Calculated properties

Compound & Space group & System & Functional & Remark & Result & measured \\
\hline
ordered Hf0.5Zr0.5O2 & No. 7 & [100] axis strained uniaxially by -0.5% & MACE-MPA-0+D3(BJ) (machine-learned potential) & - & mean atomic volume 11.8 Å3/atom & - \\
BN & P-6m2 & -0.8% biaxial strain in the (0001) plane & GW (G0W0@PBE) & - & theoretical Eg^dir 6.191 eV & BN (hexagonal (layered), P63/mmc): smallest direct gap = 6.42 eV (film, 300 K, photocurrent excitation spectroscopy) \\
HfNb3Ru5Ti & No. 6 & - & SevenNet-l3i5 (machine-learned potential) & without LO-TO splitting & highest-frequency Γ mode without LO–TO splitting 203 cm⁻¹ & - \\
GeSiC2 & P63mc & - & PBE & - & static dielectric constant ε0 10.9 & - \\
MgGaAlO4 & Imma & -1.5% biaxial strain in the (001) plane & AM05 & - & effective mass of electrons 0.33 m_0 & - \\
GeSi2O6 & C222 & +0.8% uniaxial strain along [001] & PBE & doubtful: the differences between the cells may be largely numerical noise or rounding & effective mass of electrons 0.54 m_0 & - \\
STe5Zn6 & No. 8 & +1% (010) biaxial strain & PET-MAD-S 1.6+D3(BJ) (machine-learned potential) & - & mean atomic volume 26.8 Å3/atom & - \\
C1b MnPtSn & - & under 12 GPa & PBE & without LO-TO splitting & highest-frequency Γ mode without LO–TO splitting 201 cm⁻¹ & - \\
FeSnVO6 & P42nm & - & PBE+U & - & magnetization M 0.00 μB/atom & - \\
2H-stannic sulfide & No. 164 & -3.6% (0001) biaxial strain & revPBE+D3(BJ) & - & mean atomic volume 20.6 Å3/atom & - \\
caesium aluminate & No. 227 & +2% (001) biaxial strain & rSCAN & - & theoretical band gap 5.17 eV & - \\
KS2Y & No. 166 & [11-20] axis strained uniaxially by +1% & PBEsol & doubtful & effective mass of electrons 0.55 m_0 & - \\
indium monobismuthide & No. 71 & [100] axis strained uniaxially by -0.5% & PBEsol & - & near-Fermi-level density of states (DOS, window half-width ≈ 0.2 eV) 0.445 states/eV per atom; Fermi-surface average of vF 11.59 10⁵ m/s; uniaxial tensile stress (negative in compression) -0.501 GPa & - \\
Nb2AsP & Cm & - & PBE & - & near-Fermi-level density of states (DOS, window half-width ≈ 0.4 eV) 0.269 states/eV per atom & - \\
AsGaInN & No. 6 & [010] axis strained uniaxially by -1% & PBEsol & - & near-Fermi-level density of states (DOS, window half-width ≈ 0.2 eV) 0.118 states/eV per atom; energy difference ΔE with respect to the unstrained lattice 0.646 meV per atom; uniaxial tensile stress (negative in compression) -1.035 GPa & - \\
cubic perovskite cesium strontium bromide & - & - & PBE & - & bulk modulus B0 17 GPa & - \\
ordered AlTe0.5Se0.5 & No. 160 & - & optB88-vdW & - & ΔEf -0.60 eV per atom & - \\
ReS2Se2Ti & No. 187 & - & PBE+D3(BJ) & - & near-Fermi-level density of states (DOS, window half-width ≈ 0.2 eV) 0.684 states/eV per atom; spin polarization near the Fermi level 50.98 %; max. atomic spin moment ms 0.351 Bohr magnetons & - \\
ordered Si0.5Ge0.5 & No. 194 & under 4.5 GPa & GFN1-xTB (tight binding) & - & mean atomic volume 17.9 Å3/atom & - \\
ordered Mg0.5Zn0.5O & No. 160 & - & LDA & - & ΔEf -2.30 eV per atom & - \\
Cs3AgO & P63/mmc & - & PBEsol & - & lattice parameter along the a axis 7.933 angstrom; lattice constant c 7.073 angstrom; density ρ 4.502 g/cm^3; nearest-neighbor distance averaged over all atoms 3.025 angstrom; minimum first-shell coordination distance d_min of Cs 2.789 angstrom; maximum distance from Cs to its first-shell neighbors 2.789 angstrom & - \\
As3Ga6PSb2 & No. 156 & at the lattice parameters of In6PAs3Sb2 & PBE & - & nearest-neighbor distance averaged over all atoms 2.697 angstrom; average Ga-site bond length (first coordination sphere) 2.799 angstrom & - \\
BiSbSe2Te & - & ultrathin sheet & PBEsol & doubtful & E_vac − E_CBM 4.92 eV & - \\
ordered Ge0.5Si0.5O2 & No. 20 & +0.5% (010) biaxial strain & LDA & - & mean atomic volume 13.3 Å3/atom & - \\
AlC3Hf5Si & No. 160 & -1% (0001) biaxial strain & SevenNet-0 (machine-learned potential) & - & mean atomic volume 15.4 Å3/atom & - \\
disodium telluride & No. 225 & [111] axis strained uniaxially by +1.6% & HSE06@PBE & - & theoretical band gap 2.67 eV & - \\
ordered Si2.5Ge0.5N4 & No. 6 & +1.5% (001) biaxial strain & GFN1-xTB (tight binding) & - & mean atomic volume 11.8 Å3/atom & - \\
sodium tetrathioarsenate & No. 114 & -1.2% (100) biaxial strain & PBE & - & lattice constant c 7.123 angstrom; density ρ 2.531 g/cm^3; nearest-neighbor distance averaged over all atoms 2.459 angstrom; minimum first-shell coordination distance d_min of As 2.202 angstrom; maximum distance from As to its first-shell neighbors 2.203 angstrom; out-of-plane strain ε⊥ for the (100) orientation 0.738 % & unstrained Na3AsS4 (P-421c): a = 7.041, c = 7.142 Å (298 K, powder XRD) \\
Al2Cd & No. 164 & - & PBEsol & - & lattice parameter along the a axis 2.915 angstrom; lattice constant c 7.387 angstrom; density ρ 5.082 g/cm^3; nearest-neighbor distance averaged over all atoms 2.865 angstrom & - \\
CoNiPt2Si4 & No. 6 & - & MACE-MPA-0 (machine-learned potential) & - & mean atomic volume 13.6 Å3/atom & - \\
CuPt-ordered Ga0.5Al0.5As & No. 160 & under 1 GPa & PET-OMat-S (machine-learned potential) & - & mean atomic volume 23.3 Å3/atom & - \\
Hf2N2ClBr & - & sheet & LDA & - & theoretical Eg^dir 2.338 eV & - \\